formula & symmetry & case & theory & remark & result & experimental value \\
\hline
alpha-quartz-type GaAsO4 & P3121 & - & SevenNet-0+D3(BJ) (machine-learned potential) & - & average volume per atom 13.8 A^3/atom & volume 13.63 Å³/atom (293 K, diffraction) \\
NbZr2GeO8 & P-4m2 & - & MACE-MPA-0 (machine-learned potential) & - & average volume per atom 11.3 A^3/atom & - \\
AlVO4 & P-421m & - & r2SCAN & - & calculated band gap 1.19 eV & - \\
Mg3HgO4 & Cmmm & - & MACE-MPA-0 (machine-learned potential) & without LO-TO splitting & highest optical phonon frequency at Γ 556 1/cm & - \\
SrCuOS & Pm & - & MACE-MPA-0 (machine-learned potential) & without LO-TO splitting & highest optical phonon frequency at Γ 438 1/cm & - \\
Sr2ScNbO6 & Pmm2 & - & LDA & - & calculated minimum direct energy gap 1.482 eV & - \\
cubic TiS2 & Fd-3m & - & PBEsol & - & bulk elastic modulus 53 GPa & TiS2 (P-3m1): bulk modulus 45.9 GPa \\
BaSrZr2O6 & R3m & - & HSEsol & - & calculated minimum direct energy gap 4.794 eV & - \\
ordered Ge0.5Si0.5O2 & C2221 & - & r2SCAN & - & average volume per atom 15.3 A^3/atom & - \\
WGeSi & Cm & +2% uniaxial strain along [010] & LDA & - & maximum distance from W to its first-shell neighbors 2.716 angstrom; mean transverse strain ε_trans -0.289 % & - \\
Ni3In3Sb2 & Pmm2 & - & TPSS & - & DOS within ~0.2 eV of E_F 0.617 states/eV per atom & - \\
RbCaScN2 & P-4m2 & - & r2SCAN & - & calculated minimum direct energy gap 1.476 eV & - \\
LiIn & R-3m & - & PBEsol+SOC & doubtful & ⟨v_F⟩ 8.303 10⁵ m/s & - \\
Lu & P63/mmc & - & CHGNet 0.3.0 (machine-learned potential) & - & average volume per atom 29.9 A^3/atom & volume 29.69 Å³/atom (diffraction) \\
SnZrF6 & - & atomically thin sheet, biaxial in-plane strain ε = -1% & PBE & - & valence band maximum below the vacuum level 6.92 eV & - \\
TaSbO5 & P1 & P1 atomic arrangement with 67% mixed pairs & BLYP & - & calculated band gap 1.90 eV & - \\
FeAu7 & I4/mmm & - & PBEsol & - & DOS within ~0.4 eV of E_F 0.730 states/eV per atom; maximum site-projected spin moment 3.125 μ_B & - \\
SnWO5 & Pm & +1.5% (010) biaxial strain & PBE & doubtful & hole eff. mass (directional harmonic avg.) 2.102 mₑ & - \\
2H-ZnSe & - & -0.75% (0001) biaxial strain & PBEsol & - & lattice strain perpendicular to the (0001) planes 0.461 % & - \\
orthorhombic Ba2SmCu3O7 & - & -3% (001) biaxial strain & PBEsol & - & a-axis lattice constant 3.689 angstrom; cell length b 3.759 angstrom; unit-cell parameter c 11.85 angstrom; mass density 7.353 g/cm^3; mean nearest-neighbour (NN) spacing 2.033 angstrom; shortest center-to-vertex distance in the Sm coordination polyhedron 2.374 angstrom & Ba2SmCu3O7 (Pmmm): a = 3.85, b = 3.906, c = 11.734 Å (diffraction, on the paper's own axes) \\
MoSeTe & P-6m2 & - & r²SCAN+D3(BJ) & - & calculated minimum direct energy gap 0.537 eV & - \\
PdSi & Pmmn & at 1.5 gigapascals & PBE & - & average volume per atom 14.5 A^3/atom & PdSi (Pnma) at ambient pressure: volume 14.51 Å³/atom (diffraction) \\
Se & C2/m & - & r2SCAN & doubtful & DOS within ~0.2 eV of E_F 0.126 states/eV per atom & - \\
NbV2MoSe6 & R3 & - & PBEsol & doubtful & mass density 6.695 g/cm^3; mean nearest-neighbour (NN) spacing 2.492 angstrom; a-axis lattice constant 6.111 angstrom; unit-cell parameter c 17.59 angstrom; average distance from the Se site to its 4 nearest neighbors 2.527 angstrom & - \\
Ba2FeMoO6 & P4/mmm & P4/mmm atomic arrangement with 33% mixed pairs & PBE+U & - & net spin moment 0.45 μ_B/atom & Ba2FeMoO6 (double perovskite, Fm-3m): saturation moment per atom 0.3 μB (polycrystal, high-field value, low temperature, SQUID magnetometry) \\
InGaAlN3 & Cm & +3% uniaxial strain along [100], other dimensions held & PBE & doubtful & hole eff. mass (directional harmonic avg.) 0.411 mₑ & - \\
ordered Sn0.75Si0.25O2 & C2/m & - & r2SCAN & - & hole eff. mass (directional harmonic avg.) 1.502 mₑ & - \\
rock-salt SrS & - & +1% uniaxial strain parallel to [001] & LAK & doubtful & electron effective mass m* 0.44 mₑ & - \\
LiB & P63/mmc & - & PBEsol & - & formation energy from the elements -0.13 eV/atom & - \\
ordered AlSe0.5S0.5 & P-6m2 & P-6m2 atomic arrangement with 33% mixed pairs & PBE+D3 & - & calculated band gap 1.21 eV & - \\
Ge3Si2 & R3m & +3% biaxial strain in the (100) plane & PBEsol & doubtful & strain energy per atom 20.62 meV atom⁻¹ & - \\
Pb3P2As4Cl4 & P3m1 & at 2 gigapascals & LDA & - & average volume per atom 22.9 A^3/atom & - \\